| formula | space group | case | experimental value | method | result |
|---|---|---|---|---|---|
| Ba3MgTe2S3 | P63/m | (10-10) surface | - | r2SCAN | ionization energy 3.6 eV |
| CoNi3Be5 | I4mm | - | - | r2SCAN | ΔHf -0.4 eV atom⁻¹ |
| Sc6Fe16Ga7 | Fm-3m | - | - | r2SCAN | density ρ 6.38 g/cm³; ΔE vs. competing phases 98 meV atom⁻¹; atomisation energy per atom 4.30 eV atom⁻¹; DOS(EF) 0.50 per eV per atom |
| TiRuSi | P-62m | - | - | PBEsol | density ρ 7.02 g/cm³; ΔE vs. competing phases 35 meV atom⁻¹; DOS(EF) 0.61 per eV per atom |
| Pt2Ag5H4 | Cmmm | - | - | r2SCAN+D4 | total magnetic moment per atom 0.0 Bohr magnetons per atom |
| In2AsP | I-42d | temperature: 300 | - | r2SCAN+rVV10 | lattice thermal conductivity along the most conductive direction at 300 K (BTE, r2SCAN) 35.47 W/m-K; average lattice thermal conductivity κL at 300 K without isotope scattering (Boltzmann transport equation, r2SCAN) 35.20 W/m-K; four-phonon scattering fraction for heat-carrying modes at 300 K from the Boltzmann transport equation with r2SCAN 33.0 %; κ-weighted median phonon MFP (r2SCAN, BTE, 300 K) 890.0 nm; lattice thermal conductivity along the a axis at 300 K from the Boltzmann transport equation with r2SCAN 35.47 W/m-K; BTE-calculated b-direction phonon thermal conductivity κph at 300 K in r2SCAN 35.47 W/m-K |
| TiVC2 | Pmmn | - | - | r2SCAN | cell volume per atom 9 Å3/atom |
| MnAg3(0 0 1) surface | P4/nmm | - | - | r2SCAN | surface formation energy 1.0 J m⁻² |
| CuPtO2 | Pmna | temperature: 300, grain: 50 | - | Boltzmann equation in PET-OMat, on a structure that the potential relaxed and DFT didn't | κC/(κP + κC) at 300 K (phonon BTE, ML potential) 0.59 %; relative contribution of four-phonon processes to the scattering of heat-carrying modes at 300 K, from the Boltzmann transport equation with a machine-learned potential 14.6 %; phonon mean free path at 50% cumulative lattice thermal conductivity at 300 K (BTE, machine-learning potential) 103.8 nm; lattice thermal conductivity κa at 300 K (Boltzmann transport, ML potential) 32.95 W/m-K; MLIP-BTE κl ∥ b at 300 K 18.32 W/m-K; c-axis phonon thermal conductivity κph at T = 300 K (Boltzmann transport equation, MLFF) 26.15 W/m-K |
| 3R-copper(I) ferrite | - | temperature: 300 | - | HSE06 | fractional four-phonon scattering rate Γ4/Γ_tot of heat-carrying phonons at 300 K from the HSE06 Boltzmann transport equation (BTE) 10.7 %; MFP below which phonons contribute 50% of κ_lat at 300 K (HSE06, BTE) 119.4 nm |
| hexagonal BaTiO3 | P63/mmc | - | refractive index = 2.2 (hexagonal, mean index); BaTiO3 (tetragonal, P4mm): size of the birefringence = 0.073 (single crystal, 293 K, average of four crystals, optically negative) | HSE06, of the electrons alone, at long wavelengths | refractive index anisotropy (Δn) 0.054; refractive index (RI) 2.227 |
| TaIrB2 | P-6m2 | - | - | PBEsol | cell volume per atom 11 Å3/atom |
| La2BiO2 | Ibam | - | - | r2SCAN | total magnetic moment per atom 0.0 Bohr magnetons per atom |
| Sc2O | Fd-3m | - | - | PBEsol | ΔHf -2.0 eV atom⁻¹ |
| delta′-dititanium nitride | - | - | - | r2SCAN | mean imaginary relative permittivity ε″ due to interband transitions in the 800–2500 nm range 35.5; average 700–1350 nm optical absorption per particle volume for a small spherical nanoparticle in water 4.7 μm² per μm³; average 400–700 nm optical absorption per particle volume for a small spherical nanoparticle in water 16.0 μm² per μm³ |
| LuYNiRh(1 1 0) surface | F-43m | no spin | - | r2SCAN | work function 3.5 eV |
| Au2In2Mo9Se11 | C2/c | - | - | HSE06 | computed Eg^dir 1.36 eV; density ρ 7.54 g/cm³; ΔE vs. competing phases 54 meV atom⁻¹ |
| PdRe2O8 | C2/c | - | - | G0W0@r2SCAN, before the exciton | computed G₀W₀ quasiparticle gap (excitonic effects neglected) 3.28 eV |
| BaAg8 | Cmcm | - | - | r2SCAN | total magnetic moment per atom 0.0 Bohr magnetons per atom |
| cadmium aluminum sulfide (CdAl2S4) | Cmcm | - | CdAl2S4 (tetragonal, I-4): band gap = 4.2 eV (approximate) | HSE06 | computed Eg^dir 3.55 eV |
| LuAuSn | F-43m | temperature: 300 | thermal conductivity = 9 W/(m K) (polycrystal, 300 K, less the electrons' part, flash diffusivity with Dulong-Petit heat capacity) | Boltzmann equation in PET-MAD, on a structure that the potential relaxed and DFT didn't | average lattice thermal conductivity at 300 K from the Boltzmann transport equation with a machine-learned potential 7.18 W/m-K; lattice contribution to the thermal conductivity at 300 K, maximum over all directions (Boltzmann transport, machine-learnt potential) 7.18 W/m-K; LTC in the most thermally resistive direction at 300 K from the phonon Boltzmann equation with MLIP force constants 7.18 W/m-K; κL anisotropy (max/min) at 300 K from the phonon BTE with an ML potential 1.00; average isotopically pure lattice thermal conductivity at 300 K (BTE, machine-learning potential) 7.23 W/m-K; mean ratio of phonon linewidth to phonon frequency at 300 K from the Boltzmann equation with MLIP force constants 0.89 % |
| Zn2I3Cl3 | C2 | - | - | r2SCANh | computed energy band gap 2.8 eV |
| BaIr4Si4 | I4/m | - | - | r2SCAN | cell volume per atom 18 Å3/atom |
| Ni2Si | Pnma | - | - | Meep, on r2SCAN | WGP extinction ratio at 365 nm 21.7 dB; 365 nm transmittance as a wire-grid polarizer 65 % |